We ran Boltzmann equation in PET-OMat, on a structure that the potential relaxed and DFT didn't on the lead nickel oxide PbNiO3 in No. 62 (temperature: 300) and found that its mean lattice thermal conductivity at 300 K by the Boltzmann equation in a learned potential is 2.86 W/(m K), its lattice thermal conductivity in its best direction at 300 K by the Boltzmann equation in a learned potential is 3.47 W/(m K), its lattice thermal conductivity in its worst direction at 300 K by the Boltzmann equation in a learned potential is 1.96 W/(m K), its ratio of the best direction's lattice thermal conductivity to the worst's at 300 K by the Boltzmann equation in a learned potential is 1.77, its mean lattice thermal conductivity with one isotope of each element at 300 K by the Boltzmann equation in a learned potential is 2.87 W/(m K) and its mean width of the phonons, as a share of their frequency, at 300 K by the Boltzmann equation in a learned potential is 4.07 %. When CuAsS in No. 62 (temperature: 300) is calculated with Boltzmann equation in PET-MAD, on a structure that the potential relaxed and DFT didn't, the mean lattice thermal conductivity at 300 K by the Boltzmann equation in a learned potential is 7.46 W/(m K), the lattice thermal conductivity in its best direction at 300 K by the Boltzmann equation in a learned potential is 9.22 W/(m K), the lattice thermal conductivity in its worst direction at 300 K by the Boltzmann equation in a learned potential is 6.00 W/(m K), the ratio of the best direction's lattice thermal conductivity to the worst's at 300 K by the Boltzmann equation in a learned potential is 1.54, the mean lattice thermal conductivity with one isotope of each element at 300 K by the Boltzmann equation in a learned potential is 7.50 W/(m K) and the mean width of the phonons, as a share of their frequency, at 300 K by the Boltzmann equation in a learned potential is 2.15 %. When the gold tin sulfide Au4SnS6 in No. 12 (temperature: 300) is calculated with Boltzmann equation in PET-MAD, on a structure that the potential relaxed and DFT didn't, the mean lattice thermal conductivity at 300 K by the Boltzmann equation in a learned potential is 4.70 W/(m K), the lattice thermal conductivity in its best direction at 300 K by the Boltzmann equation in a learned potential is 7.27 W/(m K), the lattice thermal conductivity in its worst direction at 300 K by the Boltzmann equation in a learned potential is 1.69 W/(m K), the ratio of the best direction's lattice thermal conductivity to the worst's at 300 K by the Boltzmann equation in a learned potential is 4.31, the mean lattice thermal conductivity with one isotope of each element at 300 K by the Boltzmann equation in a learned potential is 4.73 W/(m K) and the mean width of the phonons, as a share of their frequency, at 300 K by the Boltzmann equation in a learned potential is 1.20 %. We ran Boltzmann equation in PET-MAD, on a structure that the potential relaxed and DFT didn't on Ba2CaSb2 in I-42d (temperature: 300) and found that its mean lattice thermal conductivity at 300 K by the Boltzmann equation in a learned potential is 0.43 W/(m K), its lattice thermal conductivity in its best direction at 300 K by the Boltzmann equation in a learned potential is 0.47 W/(m K), its lattice thermal conductivity in its worst direction at 300 K by the Boltzmann equation in a learned potential is 0.36 W/(m K), its ratio of the best direction's lattice thermal conductivity to the worst's at 300 K by the Boltzmann equation in a learned potential is 1.33, its mean lattice thermal conductivity with one isotope of each element at 300 K by the Boltzmann equation in a learned potential is 0.43 W/(m K) and its mean width of the phonons, as a share of their frequency, at 300 K by the Boltzmann equation in a learned potential is 3.88 %. We ran Boltzmann equation in PET-MAD, on a structure that the potential relaxed and DFT didn't on the lutetium molybdenum oxide Lu6MoO12 in No. 148 (temperature: 300) and found that its mean lattice thermal conductivity at 300 K by the Boltzmann equation in a learned potential is 2.99 W/(m K), its lattice thermal conductivity in its best direction at 300 K by the Boltzmann equation in a learned potential is 3.88 W/(m K), its lattice thermal conductivity in its worst direction at 300 K by the Boltzmann equation in a learned potential is 2.55 W/(m K), its ratio of the best direction's lattice thermal conductivity to the worst's at 300 K by the Boltzmann equation in a learned potential is 1.52, its mean lattice thermal conductivity with one isotope of each element at 300 K by the Boltzmann equation in a learned potential is 3.00 W/(m K) and its mean width of the phonons, as a share of their frequency, at 300 K by the Boltzmann equation in a learned potential is 2.98 %. When AlLaTeO6 in No. 188 (temperature: 300) is calculated with Boltzmann equation in PET-MAD, on a structure that the potential relaxed and DFT didn't, the mean lattice thermal conductivity at 300 K by the Boltzmann equation in a learned potential is 9.63 W/(m K), the lattice thermal conductivity in its best direction at 300 K by the Boltzmann equation in a learned potential is 9.78 W/(m K), the lattice thermal conductivity in its worst direction at 300 K by the Boltzmann equation in a learned potential is 9.31 W/(m K), the ratio of the best direction's lattice thermal conductivity to the worst's at 300 K by the Boltzmann equation in a learned potential is 1.05, the mean lattice thermal conductivity with one isotope of each element at 300 K by the Boltzmann equation in a learned potential is 9.69 W/(m K) and the mean width of the phonons, as a share of their frequency, at 300 K by the Boltzmann equation in a learned potential is 1.01 %. When ordered Ba0.75Ca0.25CeAs2 in No. 166 (temperature: 300) is calculated with Boltzmann equation in PET-OMat, on a structure that the potential relaxed and DFT didn't, the mean lattice thermal conductivity at 300 K by the Boltzmann equation in a learned potential is 3.48 W/(m K), the lattice thermal conductivity in its best direction at 300 K by the Boltzmann equation in a learned potential is 4.29 W/(m K), the lattice thermal conductivity in its worst direction at 300 K by the Boltzmann equation in a learned potential is 3.07 W/(m K), the ratio of the best direction's lattice thermal conductivity to the worst's at 300 K by the Boltzmann equation in a learned potential is 1.40, the mean lattice thermal conductivity with one isotope of each element at 300 K by the Boltzmann equation in a learned potential is 3.49 W/(m K) and the mean width of the phonons, as a share of their frequency, at 300 K by the Boltzmann equation in a learned potential is 1.08 %. When NaYMg2S4 in P-3m1 (temperature: 300) is calculated with Boltzmann equation in PET-MAD, on a structure that the potential relaxed and DFT didn't, the mean lattice thermal conductivity at 300 K by the Boltzmann equation in a learned potential is 7.32 W/(m K), the lattice thermal conductivity in its best direction at 300 K by the Boltzmann equation in a learned potential is 9.63 W/(m K), the lattice thermal conductivity in its worst direction at 300 K by the Boltzmann equation in a learned potential is 2.70 W/(m K), the ratio of the best direction's lattice thermal conductivity to the worst's at 300 K by the Boltzmann equation in a learned potential is 3.57, the mean lattice thermal conductivity with one isotope of each element at 300 K by the Boltzmann equation in a learned potential is 7.46 W/(m K) and the mean width of the phonons, as a share of their frequency, at 300 K by the Boltzmann equation in a learned potential is 1.40 %. We ran Boltzmann equation in PET-MAD, on a structure that the potential relaxed and DFT didn't on NiCo4TiHf4CaSb6 in No. 156 (temperature: 300) and found that its mean lattice thermal conductivity at 300 K by the Boltzmann equation in a learned potential is 5.54 W/(m K), its lattice thermal conductivity in its best direction at 300 K by the Boltzmann equation in a learned potential is 7.01 W/(m K), its lattice thermal conductivity in its worst direction at 300 K by the Boltzmann equation in a learned potential is 2.60 W/(m K), its ratio of the best direction's lattice thermal conductivity to the worst's at 300 K by the Boltzmann equation in a learned potential is 2.69, its mean lattice thermal conductivity with one isotope of each element at 300 K by the Boltzmann equation in a learned potential is 5.59 W/(m K) and its mean width of the phonons, as a share of their frequency, at 300 K by the Boltzmann equation in a learned potential is 0.65 %. We ran Boltzmann equation in PET-MAD, on a structure that the potential relaxed and DFT didn't on the strontium gallium tin hydride SrGaSnH in No. 156 (temperature: 300) and found that its mean lattice thermal conductivity at 300 K by the Boltzmann equation in a learned potential is 5.52 W/(m K), its lattice thermal conductivity in its best direction at 300 K by the Boltzmann equation in a learned potential is 6.29 W/(m K), its lattice thermal conductivity in its worst direction at 300 K by the Boltzmann equation in a learned potential is 3.98 W/(m K), its ratio of the best direction's lattice thermal conductivity to the worst's at 300 K by the Boltzmann equation in a learned potential is 1.58, its mean lattice thermal conductivity with one isotope of each element at 300 K by the Boltzmann equation in a learned potential is 5.64 W/(m K) and its mean width of the phonons, as a share of their frequency, at 300 K by the Boltzmann equation in a learned potential is 1.60 %. We ran Boltzmann equation in PET-MAD, on a structure that the potential relaxed and DFT didn't on RaSe in Fm-3m (temperature: 300) and found that its mean lattice thermal conductivity at 300 K by the Boltzmann equation in a learned potential is 1.37 W/(m K), its lattice thermal conductivity in its best direction at 300 K by the Boltzmann equation in a learned potential is 1.37 W/(m K), its lattice thermal conductivity in its worst direction at 300 K by the Boltzmann equation in a learned potential is 1.37 W/(m K), its ratio of the best direction's lattice thermal conductivity to the worst's at 300 K by the Boltzmann equation in a learned potential is 1.00, its mean lattice thermal conductivity with one isotope of each element at 300 K by the Boltzmann equation in a learned potential is 1.37 W/(m K) and its mean width of the phonons, as a share of their frequency, at 300 K by the Boltzmann equation in a learned potential is 6.08 %. We ran Boltzmann equation in PET-MAD, on a structure that the potential relaxed and DFT didn't on the sodium tantalum selenide NaTaSe2 in No. 194 (temperature: 300) and found that its mean lattice thermal conductivity at 300 K by the Boltzmann equation in a learned potential is 8.16 W/(m K), its lattice thermal conductivity in its best direction at 300 K by the Boltzmann equation in a learned potential is 10.80 W/(m K), its lattice thermal conductivity in its worst direction at 300 K by the Boltzmann equation in a learned potential is 2.88 W/(m K), its ratio of the best direction's lattice thermal conductivity to the worst's at 300 K by the Boltzmann equation in a learned potential is 3.75, its mean lattice thermal conductivity with one isotope of each element at 300 K by the Boltzmann equation in a learned potential is 8.32 W/(m K) and its mean width of the phonons, as a share of their frequency, at 300 K by the Boltzmann equation in a learned potential is 0.92 %. When the barium nickel cobalt oxide BaNi2Co2O8 in No. 63 (temperature: 300) is calculated with Boltzmann equation in PET-MAD, on a structure that the potential relaxed and DFT didn't, the mean lattice thermal conductivity at 300 K by the Boltzmann equation in a learned potential is 21.05 W/(m K), the lattice thermal conductivity in its best direction at 300 K by the Boltzmann equation in a learned potential is 30.71 W/(m K), the lattice thermal conductivity in its worst direction at 300 K by the Boltzmann equation in a learned potential is 4.79 W/(m K), the ratio of the best direction's lattice thermal conductivity to the worst's at 300 K by the Boltzmann equation in a learned potential is 6.41, the mean lattice thermal conductivity with one isotope of each element at 300 K by the Boltzmann equation in a learned potential is 21.78 W/(m K) and the mean width of the phonons, as a share of their frequency, at 300 K by the Boltzmann equation in a learned potential is 0.68 %. When the lithium calcium oxide Li2CaO2 in No. 164 (temperature: 300) is calculated with Boltzmann equation in PET-MAD, on a structure that the potential relaxed and DFT didn't, the mean lattice thermal conductivity at 300 K by the Boltzmann equation in a learned potential is 10.83 W/(m K), the lattice thermal conductivity in its best direction at 300 K by the Boltzmann equation in a learned potential is 11.23 W/(m K), the lattice thermal conductivity in its worst direction at 300 K by the Boltzmann equation in a learned potential is 10.04 W/(m K), the ratio of the best direction's lattice thermal conductivity to the worst's at 300 K by the Boltzmann equation in a learned potential is 1.12, the mean lattice thermal conductivity with one isotope of each element at 300 K by the Boltzmann equation in a learned potential is 11.00 W/(m K) and the mean width of the phonons, as a share of their frequency, at 300 K by the Boltzmann equation in a learned potential is 2.43 %. When Y4O4S3 in Amm2 (temperature: 300) is calculated with Boltzmann equation in PET-MAD, on a structure that the potential relaxed and DFT didn't, the mean lattice thermal conductivity at 300 K by the Boltzmann equation in a learned potential is 6.42 W/(m K), the mean lattice thermal conductivity with one isotope of each element at 300 K by the Boltzmann equation in a learned potential is 6.44 W/(m K), the mean width of the phonons, as a share of their frequency, at 300 K by the Boltzmann equation in a learned potential is 1.63 %, the share of the lattice thermal conductivity that is tunnelling between modes at 300 K by the Boltzmann equation in a learned potential is 4.10 %, the share of the heat-carrying phonons' scattering that is by four-phonon collisions at 300 K by the Boltzmann equation in a learned potential is 6.2 % and the free path beyond which half of the heat is carried at 300 K by the Boltzmann equation in a learned potential is 16.7 nm. When the copper palladium oxide CuPd4O5 in No. 84 (temperature: 300) is calculated with Boltzmann equation in PET-MAD, on a structure that the potential relaxed and DFT didn't, the mean lattice thermal conductivity at 300 K by the Boltzmann equation in a learned potential is 33.15 W/(m K), the lattice thermal conductivity in its best direction at 300 K by the Boltzmann equation in a learned potential is 34.22 W/(m K), the lattice thermal conductivity in its worst direction at 300 K by the Boltzmann equation in a learned potential is 32.61 W/(m K), the ratio of the best direction's lattice thermal conductivity to the worst's at 300 K by the Boltzmann equation in a learned potential is 1.05, the mean lattice thermal conductivity with one isotope of each element at 300 K by the Boltzmann equation in a learned potential is 35.13 W/(m K) and the mean width of the phonons, as a share of their frequency, at 300 K by the Boltzmann equation in a learned potential is 0.63 %. We ran Boltzmann equation in PET-MAD, on a structure that the potential relaxed and DFT didn't on Cs8Tl3Pb2Bi3O12 in R3 (temperature: 300) and found that its mean lattice thermal conductivity at 300 K by the Boltzmann equation in a learned potential is 0.61 W/(m K), its lattice thermal conductivity in its best direction at 300 K by the Boltzmann equation in a learned potential is 0.62 W/(m K), its lattice thermal conductivity in its worst direction at 300 K by the Boltzmann equation in a learned potential is 0.58 W/(m K), its ratio of the best direction's lattice thermal conductivity to the worst's at 300 K by the Boltzmann equation in a learned potential is 1.07, its mean lattice thermal conductivity with one isotope of each element at 300 K by the Boltzmann equation in a learned potential is 0.61 W/(m K) and its mean width of the phonons, as a share of their frequency, at 300 K by the Boltzmann equation in a learned potential is 6.85 %. When the yttrium nickel antimonide YNiSb in No. 186 (temperature: 300) is calculated with Boltzmann equation in PET-MAD, on a structure that the potential relaxed and DFT didn't, the mean lattice thermal conductivity at 300 K by the Boltzmann equation in a learned potential is 3.51 W/(m K), the lattice thermal conductivity in its best direction at 300 K by the Boltzmann equation in a learned potential is 3.52 W/(m K), the lattice thermal conductivity in its worst direction at 300 K by the Boltzmann equation in a learned potential is 3.48 W/(m K), the ratio of the best direction's lattice thermal conductivity to the worst's at 300 K by the Boltzmann equation in a learned potential is 1.01, the mean lattice thermal conductivity with one isotope of each element at 300 K by the Boltzmann equation in a learned potential is 3.57 W/(m K) and the mean width of the phonons, as a share of their frequency, at 300 K by the Boltzmann equation in a learned potential is 0.97 %. Experiment gives YNiSb (F-43m) a thermal conductivity of 2.3 W/(m K) (300 K, lattice part). We ran Boltzmann equation in PET-OMat, on a structure that the potential relaxed and DFT didn't on FeInAlP3O12 in R3c (temperature: 300) and found that its mean lattice thermal conductivity at 300 K by the Boltzmann equation in a learned potential is 3.52 W/(m K), its lattice thermal conductivity in its best direction at 300 K by the Boltzmann equation in a learned potential is 3.82 W/(m K), its lattice thermal conductivity in its worst direction at 300 K by the Boltzmann equation in a learned potential is 3.37 W/(m K), its ratio of the best direction's lattice thermal conductivity to the worst's at 300 K by the Boltzmann equation in a learned potential is 1.13, its mean lattice thermal conductivity with one isotope of each element at 300 K by the Boltzmann equation in a learned potential is 3.52 W/(m K) and its mean width of the phonons, as a share of their frequency, at 300 K by the Boltzmann equation in a learned potential is 2.28 %. We ran Boltzmann equation in PET-MAD, on a structure that the potential relaxed and DFT didn't on Sn7Ba4K2Sb2O24 in No. 12 (temperature: 300) and found that its mean lattice thermal conductivity at 300 K by the Boltzmann equation in a learned potential is 3.32 W/(m K), its mean lattice thermal conductivity with one isotope of each element at 300 K by the Boltzmann equation in a learned potential is 3.35 W/(m K), its mean width of the phonons, as a share of their frequency, at 300 K by the Boltzmann equation in a learned potential is 1.97 %, its share of the lattice thermal conductivity that is tunnelling between modes at 300 K by the Boltzmann equation in a learned potential is 8.74 %, its share of the heat-carrying phonons' scattering that is by four-phonon collisions at 300 K by the Boltzmann equation in a learned potential is 5.0 % and its free path beyond which half of the heat is carried at 300 K by the Boltzmann equation in a learned potential is 26.7 nm. We ran Boltzmann equation in PET-MAD, on a structure that the potential relaxed and DFT didn't on the magnesium platinum osmium sulfide MgPtOsS4 in No. 74 (temperature: 300) and found that its mean lattice thermal conductivity at 300 K by the Boltzmann equation in a learned potential is 11.50 W/(m K), its lattice thermal conductivity in its best direction at 300 K by the Boltzmann equation in a learned potential is 11.82 W/(m K), its lattice thermal conductivity in its worst direction at 300 K by the Boltzmann equation in a learned potential is 11.26 W/(m K), its ratio of the best direction's lattice thermal conductivity to the worst's at 300 K by the Boltzmann equation in a learned potential is 1.05, its mean lattice thermal conductivity with one isotope of each element at 300 K by the Boltzmann equation in a learned potential is 11.60 W/(m K) and its mean width of the phonons, as a share of their frequency, at 300 K by the Boltzmann equation in a learned potential is 0.79 %. When SnGe3O8 in Cmmm (temperature: 300) is calculated with Boltzmann equation in PET-MAD, on a structure that the potential relaxed and DFT didn't, the mean lattice thermal conductivity at 300 K by the Boltzmann equation in a learned potential is 27.90 W/(m K), the lattice thermal conductivity in its best direction at 300 K by the Boltzmann equation in a learned potential is 35.65 W/(m K), the lattice thermal conductivity in its worst direction at 300 K by the Boltzmann equation in a learned potential is 22.40 W/(m K), the ratio of the best direction's lattice thermal conductivity to the worst's at 300 K by the Boltzmann equation in a learned potential is 1.59, the mean lattice thermal conductivity with one isotope of each element at 300 K by the Boltzmann equation in a learned potential is 29.16 W/(m K) and the mean width of the phonons, as a share of their frequency, at 300 K by the Boltzmann equation in a learned potential is 0.98 %. We ran Boltzmann equation in PET-MAD, on a structure that the potential relaxed and DFT didn't on Be2PH in No. 6 (temperature: 300, grain: 20) and found that its mean lattice thermal conductivity at 300 K by the Boltzmann equation in a learned potential is 29.44 W/(m K), its lattice thermal conductivity in its best direction at 300 K by the Boltzmann equation in a learned potential is 37.39 W/(m K), its lattice thermal conductivity in its worst direction at 300 K by the Boltzmann equation in a learned potential is 21.91 W/(m K), its ratio of the best direction's lattice thermal conductivity to the worst's at 300 K by the Boltzmann equation in a learned potential is 1.71, its mean lattice thermal conductivity with one isotope of each element at 300 K by the Boltzmann equation in a learned potential is 29.46 W/(m K) and its mean width of the phonons, as a share of their frequency, at 300 K by the Boltzmann equation in a learned potential is 0.89 %. We ran Boltzmann equation in PET-MAD, on a structure that the potential relaxed and DFT didn't on Co2Fe3W2Ti3CaAs6 in No. 156 (temperature: 300) and found that its mean lattice thermal conductivity at 300 K by the Boltzmann equation in a learned potential is 8.07 W/(m K), its lattice thermal conductivity in its best direction at 300 K by the Boltzmann equation in a learned potential is 10.39 W/(m K), its lattice thermal conductivity in its worst direction at 300 K by the Boltzmann equation in a learned potential is 3.42 W/(m K), its ratio of the best direction's lattice thermal conductivity to the worst's at 300 K by the Boltzmann equation in a learned potential is 3.04, its mean lattice thermal conductivity with one isotope of each element at 300 K by the Boltzmann equation in a learned potential is 8.14 W/(m K) and its mean width of the phonons, as a share of their frequency, at 300 K by the Boltzmann equation in a learned potential is 0.66 %.